rhombohedral CdZn3S2Se2 (space group R3m), under biaxial strain of -1.2% in the (11-20) plane by DFT (r2SCAN) → length of lattice vector a 3.962 angstrom, c lattice constant 38.82 angstrom, density 4.954 g/cm^3, average distance from each atom to its closest neighbor 2.380 angstrom, minimum first-shell distance around S 2.312 angstrom, longest center-to-vertex distance in the S coordination polyhedron 2.495 angstrom
tetragonal WTeO6 (space group P4mm) by revTPSS (remark: doubtful: it includes the strain energy of another functional's geometry) → formation energy from the elements -1.35 eV atom⁻¹
hexagonal TaNbN2 (space group P-6m2) by PET-MAD-S 1.6 (machine-learned potential) → atomic volume 10.6 Å3/atom
CoAuCu2Sn4 (space group P3m1), -3% uniaxial strain along [11-20] by DFT (r2SCAN) → atomic volume 18.8 Å3/atom
orthorhombic FePtNi2 (space group Pmm2) by EAM (force field) (remark: without LO-TO splitting) → highest optical phonon frequency at Γ 299 cm^-1
cubic CsPbBr3, under biaxial strain of -2% in the (111) plane by SCAN → atomic volume 40.9 Å3/atom [experimental value: unstrained CsPbBr3 (Pm-3m): volume 40.45 Å³/atom (diffraction)]
monoclinic Si3GeSn2 (space group Cm) by DFT (r2SCAN) → theoretical E_gap 0.00 eV
monoclinic HfZrSi4N8 (space group Pm) by PET-OMAD-S (machine-learned potential) → formation energy from the elements -1.20 eV atom⁻¹
WMoSe4 (space group P-6m2), +3.6% biaxial strain in the (0001) plane by hybrid DFT (HSE06) → theoretical direct band gap 1.451 eV [experimental value: unstrained WMoSe4 (alloy, P63/mmc): smallest direct gap 1.56 eV (optical absorption at room temperature)]
cubic PdSi (space group Pm-3m), under 1.5 GPa pressure by WC → density of states within about 0.2 eV of the Fermi energy 0.333 states/eV per atom, Fermi velocity averaged over the Fermi surface 9.415 10⁵ m/s
orthorhombic Al3PAs2 (space group Imm2) by GFN1-xTB (tight binding) (remark: without LO-TO splitting) → highest optical phonon frequency at Γ 403 cm^-1
cubic SrF2 (space group Fm-3m) by DFT-PBEsol → lowest optical phonon frequency at Γ (imaginary shown as negative) 213.0 cm^-1, mean high-frequency relative permittivity 2.280, directionally averaged long-wavelength refractive index 1.510, birefringence (ne − no) 0.000 [experimental value: electronic permittivity 2.08 (fluorite), refractive index 1.44 (nominal over transparency range)]